DFT results

With DFT-r2SCAN, we obtain for a (110) film of MgAgBi (ca. 12 Å thick, outermost silver exchanged for mercury) a work function of 4.3 eV.
With DFT-r2SCAN, we obtain for the (010) surface of ScRh6Ga5 (Cmmm) (6.4 Å film) a surface energy of 1.6 J/m².
With DFT (LDA), we obtain for a (11-20)-oriented surface of La2CuSi (R3m, no. 160) (4.2-Å-thick slab) (remark: doubtful: it includes the strain energy of another functional's geometry) a surface energy of 1.1 J/m².
Calculations on Sb replacing Cd (site 3 of 3) in MgCd6Te7 (Cm, no. 8) (substituted fraction x = 1/12) with DFT-r2SCAN yield a lattice constant a of 8.048 Å, a lattice constant b of 32.58 Å, a lattice constant c of 4.637 Å, a mean distance from the doped site to its 4 nearest neighbours of 3.111 Å and a change in volume per atom of 1.368 %.
With DFT-r2SCAN, we obtain for the (110) surface of WPt2Cu (P4/mmm) (7.8 Å film) a surface energy of 2.5 J/m².
Calculations on neutral interstitial O in LaCo2SiP (I4mm, no. 107) (vs. pure elements, 25 atoms/cell) with DFT-r2SCAN yield a defect formation energy of -1.7 eV.
With DFT-r2SCAN, we obtain for Mn replacing Fe (site 2 of 3) in Fe7Ni (I4/mmm, no. 139) (substituted fraction x = 1/28) a density of states within about 0.4 eV of the Fermi level of 0.547 states/eV per atom, a spin polarisation near the Fermi level of -51.70 %, a net spin moment of the cell of 80.04 μB and a largest spin moment on one atom of 3.277 μB.
Calculations on the (110) surface of Sr2OTe (Cmcm) (12.2 Å film) with HISS yield a computed smallest direct gap of 2.715 eV.
Calculations on the (11-20) surface of ZrAuCu (P-6m2) (8.9 Å film) with r2SCAN+SOC (remark: doubtful: it includes the strain energy of another functional's geometry) yield a surface energy of 2.0 J/m².
Calculations on K2Pd2CoS4 (Fmmm, no. 69) with DFT (LDA) yield a density of states within about 0.2 eV of the Fermi level of 0.411 states/eV per atom, a spin polarisation near the Fermi level of -99.52 % and a largest spin moment on one atom of 0.892 μB.
With DFT-PBEsol, we obtain for tetragonal red lead an energy of formation of -1.1 eV per atom. As measured, Pb3O4 (P42/mbc) has a formation enthalpy of -718.4 kJ/mol (298.15 K).
With SOGGA, we obtain for Cd replacing Al in AuCu2AlS4 (I-42m, no. 121) (substituted fraction x = 1/4) a density of states within about 0.4 eV of the Fermi level of 0.620 states/eV per atom.
Calculations on a neutral O vacancy (next to 5 Ca and 1 Zn) in Ca3ZnO4 (Cmmm, no. 65) (32-atom simulation cell) with DFT-r2SCAN yield a mean outward shift of the defect site's first shell of neighbours of -0.019 Å and a largest shift of a host atom of 0.510 Å.
With MACE-MPA-0 (machine-learned potential), we obtain for ordered Ca3Ga0.5Al0.5 (I4/mmm, no. 139) an energy of formation of -0.2 eV per atom.
With vdW-DF-cx, we obtain for distrontium cuprate (Immm, no. 71) a density of states within about 0.4 eV of the Fermi level of 0.136 states/eV per atom.
Calculations on a (110)-oriented surface of V2MoMn (F-43m, no. 216) (8.3-Å-thick slab) with DFT-HSE06 yield a density of states within about 0.2 eV of the Fermi level of 0.692 states/eV per atom.
With DFT-PBEsol, we obtain for BeCd3Te2Se2 (Cmm2, no. 35) a bulk modulus of 51 GPa.
Calculations on ZrSb (Cmcm, no. 63) with DFT-r2SCAN yield an energy of formation of -0.8 eV per atom.
Calculations on a (11-20)-oriented surface of SrMg2As2 (P-3m1, no. 164) (17.6-Å-thick slab) with vdW-DF-cx yield an ionization potential of 4.0 eV.
Calculations on a (010)-oriented surface of Hf3PTe3 (P21/m, no. 11) (9.6-Å-thick slab) with r2SCAN+SOC yield a density of states within about 0.2 eV of the Fermi level of 0.407 states/eV per atom.
With DFT-r2SCAN, we obtain for RuIr3 (Pm-3m) a volume of 14 Å³ per atom.
With DFT-r2SCAN, we obtain for Ga substituting for Al in cubic Laves phase LaAl2 (Fd-3m) (1 in 16) a substitution energy of -0.2 eV.
Calculations on a neutral native Pb interstitial in lead(II) oxide (I4/m, no. 87) (24-atom simulation cell) with DFT (LDA) yield a computed widest gap near the Fermi level of 1.132 eV and a computed gap between filled and empty levels of 0.000 eV. When undoped PbO (tetragonal alpha-PbO, P4/nmm) is measured, the band gap is 1.9 eV (optical measurement).
Calculations on Ba6Cu3Al2Ga19 (P1, no. 1) (dopants close together) with DFT-r2SCAN yield an interaction energy of the pair (negative for attraction) of 0.170 eV.
With DFT-r2SCAN, we obtain for Ti2V13W12 (I4/mmm, no. 139) (dopants close together) a density of states within about 0.4 eV of the Fermi level of 1.060 states/eV per atom and an interaction energy of the pair (negative for attraction) of -0.047 eV.
Calculations on Ga substituting for Al in BaAl (R-3m) (1 in 14) with DFT (LDA) (remark: doubtful: it includes the strain energy of another functional's geometry) yield a substitution energy of -0.5 eV.
With DFT-PBEsol, we obtain for BaMg5Al2 (Immm) a density of states within about 0.4 eV of the Fermi level of 0.437 states/eV per atom, a shear modulus (Hill average) of 24.26 GPa, a Young's modulus (Hill average) of 59.73 GPa and a Poisson's ratio (Hill average) of 0.231.
With PET-OMat-S (machine-learned potential), we obtain for a neutral Ir vacancy (next to 10 Ir and 2 Nb) in NbIr8 (I4/mmm, no. 139) (27-atom supercell, Nb-rich conditions) a defect formation energy of 1.8 eV.
With DFT-r2SCAN, we obtain for a (110)-oriented surface of Hf2NbGe (P4/mmm, no. 123) (4.9-Å-thick slab) a work function of 4.4 eV.
With DFT-PBEsol, we obtain for Ca4Al2N (I41/amd, no. 141) a bulk modulus of 49 GPa.
Calculations on a (10-10)-oriented surface of ordered K2.5Li0.5Sb (R-3m, no. 166) (8.6-Å-thick slab) with DFT-PBEsol yield a work function of 2.4 eV.
Calculations on HfCoPtIn (R3m, no. 160) with PBEsol+DMFT yield a largest lasting moment of a d shell in the paramagnet of 1.284 μB and a largest instantaneous moment of a d shell of 1.682 μB.